Calculated properties

AlGa3N4 (space group Cm)
functional: GGA-PBEsol
density: 5.445 g/cm3
nearest-neighbor distance averaged over all atoms: 1.919 angstrom

Hf2SnSiO8 (space group Pmmm)
functional: GGA-PBEsol
density: 7.735 g/cm3
nearest-neighbor distance averaged over all atoms: 1.957 angstrom
length of lattice vector a: 6.176 angstrom
unit-cell edge length b: 6.590 angstrom
length of lattice vector c: 6.664 angstrom

BiScAl2O6 (space group R3)
functional: GGA-PBEsol
density: 6.422 g/cm3
nearest-neighbor distance averaged over all atoms: 1.959 angstrom
length of lattice vector a: 5.231 angstrom
length of lattice vector c: 13.22 angstrom
mean bond length between the Sc site and its 6 nearest neighbours: 2.152 angstrom

Sc4YLa3O12 (space group Im-3m)
functional: GGA-PBEsol
density: 5.648 g/cm3
nearest-neighbor distance averaged over all atoms: 2.170 angstrom
length of lattice vector a: 8.020 angstrom
mean bond length between the Sc site and its 6 nearest neighbours: 2.005 angstrom

VTi2NbSi4 (space group Pmm2)
functional: GGA-PBEsol
density: 5.142 g/cm3
nearest-neighbor distance averaged over all atoms: 2.552 angstrom
length of lattice vector a: 3.484 angstrom
unit-cell edge length b: 7.513 angstrom
length of lattice vector c: 4.342 angstrom
mean bond length between the Nb site and its 12 nearest neighbours: 2.738 angstrom

rhombohedral NdOF (space group R-3m)
functional: GGA-PBEsol
density: 6.923 g/cm3
nearest-neighbor distance averaged over all atoms: 2.372 angstrom
length of lattice vector a: 3.910 angstrom
length of lattice vector c: 19.48 angstrom
mean bond length between the Nd site and its 8 nearest neighbours: 2.415 angstrom
measured: a = 3.953, c = 19.7 Å (rhombohedral, hexagonal axes); NdOF (phase not stated): density = 6.69 g/cm³

Si (space group P63/mmc)
functional: GGA-PBEsol
density: 3.320 g/cm3
nearest-neighbor distance averaged over all atoms: 2.688 angstrom
length of lattice vector a: 2.688 angstrom
length of lattice vector c: 8.979 angstrom
mean bond length between the Si site and its 12 nearest neighbours: 2.709 angstrom
measured: Si (phase not stated): density = 2.33 g/cm³ (p+ diffused layer)

TaLuO4 (space group P2/c)
functional: GGA-PBE
density: 9.097 g/cm3
nearest-neighbor distance averaged over all atoms: 1.987 angstrom
length of lattice vector a: 5.044 angstrom
unit-cell edge length b: 5.775 angstrom
length of lattice vector c: 5.272 angstrom
∠(a, c) of the conventional cell: 93.58 °
measured: a = 5.237, b = 5.424, c = 5.058 Å (M'-type fergusonite, P2/a, ceramic, P2/a setting, powder XRD, on the paper's own axes); TaLuO4 (phase not stated): density = 9.75 g/cm³

NbScGe4 (space group F222)
functional: GGA-PBEsol
density: 7.142 g/cm3
nearest-neighbor distance averaged over all atoms: 2.670 angstrom
length of lattice vector a: 5.097 angstrom
unit-cell edge length b: 8.728 angstrom
length of lattice vector c: 8.956 angstrom
mean bond length between the Ge site and its 14 nearest neighbours: 2.983 angstrom

Ni9Al3C (space group P4/mmm)
functional: GGA-PBE
density: 7.121 g/cm3
nearest-neighbor distance averaged over all atoms: 2.238 angstrom
length of lattice vector a: 3.708 angstrom
length of lattice vector c: 10.54 angstrom
mean bond length between the Al site and its 12 nearest neighbours: 2.578 angstrom

AlSc3O6 (space group Cm)
functional: GGA-PBEsol
density: 3.565 g/cm3
nearest-neighbor distance averaged over all atoms: 1.905 angstrom
length of lattice vector a: 12.85 angstrom
unit-cell edge length b: 3.183 angstrom
length of lattice vector c: 6.023 angstrom
∠(a, c) of the conventional cell: 102.9 °

Fe2RuPb (space group Fm-3m)
functional: GGA-PBEsol
density: 12.04 g/cm3
nearest-neighbor distance averaged over all atoms: 2.659 angstrom
length of lattice vector a: 6.142 angstrom
mean bond length between the Pb site and its 8 nearest neighbours: 2.659 angstrom

GeBi2Sb2S7 (space group P3m1)
functional: rev-vdW-DF2
density: 5.461 g/cm3
nearest-neighbor distance averaged over all atoms: 2.731 angstrom
length of lattice vector a: 3.948 angstrom
length of lattice vector c: 21.59 angstrom
average distance from the S site to the atoms in its nearest-neighbour shell: 2.807 angstrom

Co4VTa (space group F-43m), -2.4% [001] uniaxial strain
functional: GGA-PBEsol
density: 11.25 g/cm3
nearest-neighbor distance averaged over all atoms: 2.406 angstrom
d_min(V–first shell): 2.651 angstrom
distance from vanadium to the furthest atom in its first coordination sphere: 2.820 angstrom
average transverse strain: 0.803 %

ZrPbO3 (space group Pnma)
functional: GGA-PBE
density: 8.035 g/cm3
nearest-neighbor distance averaged over all atoms: 2.204 angstrom
length of lattice vector a: 5.884 angstrom
unit-cell edge length b: 8.298 angstrom
length of lattice vector c: 5.865 angstrom
closest interatomic contact involving lead: 2.563 angstrom
measured: ZrPbO3 (Pbam): density = 8.3 g/cm³

In2CuAg (space group P3m1)
functional: GGA-PBEsol
density: 8.674 g/cm3
nearest-neighbor distance averaged over all atoms: 2.728 angstrom
length of lattice vector a: 3.157 angstrom
length of lattice vector c: 8.897 angstrom
mean bond length between the In site and its 12 nearest neighbours: 3.097 angstrom

Sn2GeSi3As8 (space group Pm)
functional: GGA-PBEsol
density: 4.801 g/cm3
nearest-neighbor distance averaged over all atoms: 2.436 angstrom
length of lattice vector a: 9.519 angstrom
unit-cell edge length b: 3.757 angstrom
length of lattice vector c: 10.10 angstrom
∠(a, c) of the conventional cell: 107.9 °

BeF2 (space group P6222)
functional: GGA-PBE
density: 2.070 g/cm3
nearest-neighbor distance averaged over all atoms: 1.562 angstrom
length of lattice vector a: 4.922 angstrom
length of lattice vector c: 5.393 angstrom
closest interatomic contact involving beryllium: 1.562 angstrom
measured: a = 4.9, c = 5.38 Å (diffraction); BeF2 (amorphous): density = 1.986 g/cm³ (298 K)

Cu
functional: GGA-PBEsol
remark: doubtful
density: 9.306 g/cm3
measured: density = 8.94 g/cm³ (fcc)

AuNiMn2As2 (space group R3m)
functional: GGA-PBE
density: 8.158 g/cm3
nearest-neighbor distance averaged over all atoms: 2.478 angstrom
length of lattice vector a: 4.145 angstrom
length of lattice vector c: 21.15 angstrom
average distance from the As site to the atoms in its nearest-neighbour shell: 2.712 angstrom

FeIrP (space group Amm2)
functional: GGA-PBE
density: 12.04 g/cm3
nearest-neighbor distance averaged over all atoms: 2.258 angstrom
length of lattice vector a: 3.667 angstrom
unit-cell edge length b: 10.52 angstrom
length of lattice vector c: 5.984 angstrom
average distance from the Ir site to the atoms in its nearest-neighbour shell: 2.675 angstrom

SiGeS4 (space group P21)
functional: GGA-PBE
density: 2.504 g/cm3
nearest-neighbor distance averaged over all atoms: 2.163 angstrom
length of lattice vector a: 5.796 angstrom
unit-cell edge length b: 10.07 angstrom
length of lattice vector c: 5.947 angstrom
∠(a, c) of the conventional cell: 119.0 °

cubic perovskite MoPbO3 (space group Pm-3m)
functional: GGA-PBEsol
density: 9.284 g/cm3
nearest-neighbor distance averaged over all atoms: 2.152 angstrom
length of lattice vector a: 3.975 angstrom
mean bond length between the Mo site and its 6 nearest neighbours: 1.988 angstrom
measured: a = 3.999 Å (neutron powder diffraction at room temperature)

HgCu2SiO4 (space group P-3m1)
functional: GGA-PBE
density: 6.894 g/cm3
nearest-neighbor distance averaged over all atoms: 1.922 angstrom
length of lattice vector a: 3.081 angstrom
length of lattice vector c: 12.30 angstrom
mean bond length between the Hg site and its 6 nearest neighbours: 2.337 angstrom